Computed values

compound, space group, case, theory, remark, ionization potential (IP) [eV], expt.
HfTiO4 (010), Pc, 9.9 Å slab, GGA-PBEsol, -, 7.3, -
In2AlSb2As (11-20), P3m1, 6.6 Å slab, GGA-PBEsol, -, 4.8, -
rock-salt NaCl, Fm-3m, "(110) surface, 10.0 Å film", r²SCAN, -, 6.5, NaCl (Fm-3m): ionisation energy = 8.54 eV (photoelectric threshold)
MgZnF4 (100), P-421m, 9.5 Å slab, HSE, -, 10.6, -
GaAlNAs (11-20), P3m1, 7.1 Å slab, GGA-PBEsol, -, 5.0, -
MoW2S3Te3, -, nanosheet, optB86b-vdW, doubtful, 6.0, -
GeSiO4 (100), Cmmm, 12.3 Å slab, GGA-PBEsol, -, 8.0, -
Cs2HgO2 (110), I4/mmm, 6.4 Å slab, HSE06@PBE, -, 4.7, -
K2NiF4-type Rb2CdCl4 (100), -, 7.8 Å slab, GGA-PBE, -, 6.1, -
InAl2P2As (11-20), P3m1, 8.0 Å slab, r²SCAN, -, 5.7, -
AlGaN2 (11-20), P3m1, 7.9 Å slab, HSE06@PBE, -, 6.6, -
corundum-type In2O3, R-3c, "(0001) surface, 4.9 Å film", LAK, -, 5.7, In2O3 (Ia-3): ionisation energy = 8.15 eV
InAlPAs (11-20), P3m1, 10.3 Å slab, rev-vdW-DF2, -, 5.3, -
thenardite (Na2SO4), Fddd, "(001) surface, 6.2 Å film", HSE06@PBE, -, 8.4, -
KAlMo2O8, P-3m1, "(10-10) surface, 4.9 Å film", HSE06@PBE, -, 7.4, -
InAlSe2, -, sheet, PBEsol+D3(BJ), -, 5.3, -
Pb4GeSeTe4 (11-20), R3m, 8.8 Å slab, GGA-PBE, -, 4.7, -
orthorhombic perovskite SrZrO3 (001), Pnma, 8.6 Å slab, GGA-PBE, -, 5.4, -
zinc-blende InSb (110), F-43m, 7.0 Å slab, HSE, -, 5.0, "ionisation energy = 4.77 eV (single crystal, (110) face, photoelectric threshold)"
α-AlF3, R-3c, "(10-10) surface, 7.1 Å film", GGA-PBEsol, -, 9.7, -
TaPO5, -, "(100) surface slab, slab thickness of about 10 Å, surface indexed in the ordered cell", rVV10, -, 7.6, -
In2PAs (11-20), R3m, 4.3 Å slab, PBE+D3(BJ), -, 5.1, -
VSi3C4 (11-20), P3m1, 7.8 Å slab, GGA-PBE, -, 4.5, -
delta-GaSe, P63mc, "nanosheet, 3-layer", PBE+D3(BJ), -, 5.3, GaSe (P-6m2): ionisation energy = 5.4 eV (ultraviolet photoemission in ultrahigh vacuum)
Na3LiI4, R-3m, "(10-10) surface, 6.5 Å film", WC, -, 4.2, -
In2AlP3 (010), Imm2, 6.1 Å slab, PBE+D3(BJ), -, 5.2, -
Ga2BSbAs2, P3m1, "(11-20) surface, 7.8 Å film", GGA-PBEsol, -, 4.9, -
BaS2 (010), C2/c, 4.8 Å slab, GGA-PBE, -, 5.2, -
W2MoTe4Se2, -, sheet, WC, -, 4.9, -
NbNO, I41md, "(100) surface, 5.9 Å film", HSE06@PBE, -, 7.0, -
NbS2Cl2, C2/m, "sheet, 2 layers", LDA, -, 5.7, -
chalcopyrite CuAlTe2 (110), -, 6.5 Å slab, revPBE, -, 4.9, -